DFT results

Crystal & Space group & System & experimental value & Functional & Theoretical smallest direct gap [eV] \\
\hline
InS & R$\bar{3}$m, No. 166 & - & InS (orthorhombic, Pnnm): smallest direct gap = 2.58 eV (single crystal, 10 K, optical absorption) & PBE0 & 2.223 \\
CaP$_{3}$ & C2/m, No. 12 & on the lattice of BaP3 & - & GLLB-SC & 2.082 \\
Cd3SSe2 & Cmc21 & on the lattice of Hg3SSe2 & - & HSE06 hybrid DFT & 1.780 \\
MgSnF$_{6}$ & Fm$\bar{3}$m, No. 225 & at 4 GPa & - & optB88-vdW & 4.968 \\
SiHF$_{3}$ & Cmc2$_{1}$, No. 36 & at 6 GPa & - & optB86b-vdW & 8.356 \\
Te$_{2}$Se & P6$_{3}$mc, No. 186 & +1% uniaxial strain along [1-100] & - & HLE16 & 0.816 \\
Rb2InBiI6 & R-3 & - & - & revM06 & 2.866 \\
GeSiO$_{4}$ & I4$_{1}$md, No. 109 & +2% uniaxial strain along [110] & - & PBE0 & 5.958 \\
Zn$_{3}$Se$_{2}$Te & Imm2, No. 44 & -3% biaxial strain in the (001) plane & - & r2SCAN meta-GGA & 1.537 \\
YSc$_{3}$O$_{6}$ & R$\bar{3}$, No. 148 & - & - & WC & 4.154 \\
CsRb$_{2}$Ir$_{3}$Te$_{6}$ & Cm, No. 8 & - & - & DD-r2SCANH & 1.789 \\
Mg$_{2}$HgZnS$_{4}$ & R3m, No. 160 & - & - & r2SCAN meta-GGA & 1.538 \\
KBeSb & P6$_{3}$/mmc, No. 194 & - & - & DFT (PBEsol) & 1.103 \\
RbHS & Cmcm & at 4.5 GPa & - & HSE06 hybrid DFT & 4.376 \\
MgZnC$_{4}$N$_{4}$S$_{4}$ & I$\bar{4}$, No. 82 & - & - & HSE06 hybrid DFT & 5.472 \\
Sr$_{4}$CdS$_{5}$ & I4/mmm, No. 139 & - & - & GW (G0W0@PBEsol) & 2.811 \\